According to SevenNet-0 (machine-learned potential), hexagonal lanthanum oxysulfide has a mean atomic volume of 19.9 A^3/atom. When La2O2S (P-3m1) is measured, the volume is 19.70 Å³/atom (diffraction).
At the PBE+U level, K$_{3}$CoGe$_{2}$O$_{7}$ in No. 15 shows a mean atomic volume of 17.7 A^3/atom.
At the rev-vdW-DF2 level, Ge$_{2}$SbGaSe$_{5}$ in No. 156 shows a mean atomic volume of 23.5 A^3/atom.
According to LDA, hcp iridium (under an applied pressure of 20 GPa) has a mean atomic volume of 13.4 A^3/atom. In the lab, Ir (Fm-3m) at ambient pressure shows a volume of 14.15 Å³/atom (diffraction).
At the PET-MAD-S 1.6+D3(BJ) (machine-learned potential) level, potassium fluorosilicate in No. 225 shows a mean atomic volume of 14.1 A^3/atom. Experiment gives it a volume of 14.99 Å³/atom (diffraction).
At the PET-OMAD-S (machine-learned potential) level, ordered MgS$_{0.5}$Te$_{0.5}$ in No. 123 shows a mean atomic volume of 21.8 A^3/atom.
At the rev-vdW-DF2 level, Pb2CGe in P3m1 shows a mean atomic volume of 26.6 A^3/atom.
According to PET-OMat-S (machine-learned potential), FeAuB$_{8}$ in No. 12 has a mean atomic volume of 8.4 A^3/atom.
According to MACE-MPA-0 (machine-learned potential), zinc pyroarsenate in No. 12 (+2.4% isotropic strain within the (010) plane) has a mean atomic volume of 12.8 A^3/atom. Experimentally, unstrained Zn2As2O7 (C2/c) has a volume of 12.13 Å³/atom (240 K, diffraction).
At the GGA-PBEsol level, ordered Ga$_{0.5}$Al$_{0.5}$P in No. 160 (-2.25% isotropic strain within the (11$\bar{2}$0) plane) shows a mean atomic volume of 19.7 A^3/atom.
According to GGA-PBE, Fe2CoNi in P4/mmm has a mean atomic volume of 11.5 A^3/atom.
According to PET-OMat-S (machine-learned potential), Fe$_{5}$B$_{2}$Si in No. 140 (-1.6% isotropic strain within the (001) plane) has a mean atomic volume of 9.6 A^3/atom.